{"formula": "cubic Ho3MgC", "sg": "Pm-3m, #221", "xc": "PET-OMat, Reuss's bound at 300 K (on a structure that the potential relaxed and DFT didn't)", "Reuss bulk modulus at 300 K by a learned potential [GPa]": 63}
{"formula": "trigonal K3Lu(PO4)2", "sg": "P-3m1, #164", "xc": "r2SCAN", "density [g/cm³]": 3.91, "energy above competing phases [meV/atom]": 8, "cohesive energy [eV/atom]": 5.40}
{"formula": "NaZn2GaTe4", "sg": "I-42m", "xc": "DD-RSH-CAM with spin-orbit coupling", "calculated band gap [eV]": 2.21}
{"formula": "cubic CoPtBe2", "sg": "Fm-3m, #225", "xc": "r2SCAN", "phonon-limited resistivity at 300 K along the best direction in r2SCAN [μΩ cm]": 2.94, "ratio of the highest to the lowest resistivity by direction in r2SCAN": 1, "phonon-limited resistivity at 77 K by Ziman's formula in r2SCAN [μΩ cm]": 0.31, "rise of the phonon-limited resistivity with temperature at 300 K in r2SCAN [% per K]": 0.431, "Drude lifetime of the electrons at 300 K in r2SCAN [fs]": 38.3, "plasma energy in r2SCAN [eV]": 6.59}
{"formula": "tetragonal NaCu2TaSe4", "sg": "P-42m, #111", "xc": "r2SCAN+rVV10", "density [g/cm³]": 5.01, "energy above competing phases [meV/atom]": 67, "cohesive energy [eV/atom]": 4.27}
{"formula": "hexagonal CeRh6Si4", "sg": "P-6m2, #187", "xc": "PBE", "density [g/cm³]": 8.87, "energy above competing phases [meV/atom]": -65, "cohesive energy [eV/atom]": 6.17, "states at Fermi level [per eV per atom]": 0.45}
{"formula": "tetradymite-type Bi2Te2Se", "sg": "R-3m, #166", "xc": "r2SCAN+rVV10", "remark": "without LO-TO splitting", "highest zone-center phonon frequency [cm⁻¹]": 155, "experiment": "highest zone-centre phonon 155 cm⁻¹ (at 10 K, by Raman scattering, on a single crystal)"}
{"formula": "tetragonal K2Mg2BiSb2", "sg": "P4/nmm, #129", "xc": "r2SCAN, for the best-conducting or the mean polarisation", "energy of the lowest plasmon for the best-conducting or the mean polarisation [eV]": 1.94}
{"formula": "orthorhombic KNa2NiSn3", "sg": "Cmcm, #63", "xc": "r2SCAN+rVV10", "volume [Å³ per atom]": 28.8}
{"formula": "rhombohedral Ca3SbAs", "sg": "R-3, #148", "xc": "HSE06", "calculated band gap [eV]": 1.89}
{"formula": "CrVO4-type AlPO4", "xc": "the Bethe-Salpeter equation (on r2SCAN's bands)", "binding energy of the lowest singlet exciton by the Bethe-Salpeter equation [eV]": 0.693, "height of the first bright exciton above the lowest singlet [meV]": 0.000, "total oscillator strength of the first bright exciton [per nm³]": 0.23, "best-polarised oscillator strength of the first bright exciton [per nm³]": 0.7, "height of the lowest singlet exciton above the lowest triplet [meV]": 146.8}
{"formula": "hexagonal HgIn2Se2", "sg": "P-6m2, #187", "case": "gap: HSE06, wavelength: 589, thickness: 500", "xc": "r2SCAN with spin-orbit coupling, by independent particles and with the shift to HSE06's gap, at long wavelengths", "long-wave refractive index by independent particles with spin-orbit coupling": 2.78, "long-wave birefringence by independent particles with spin-orbit coupling": 0.273}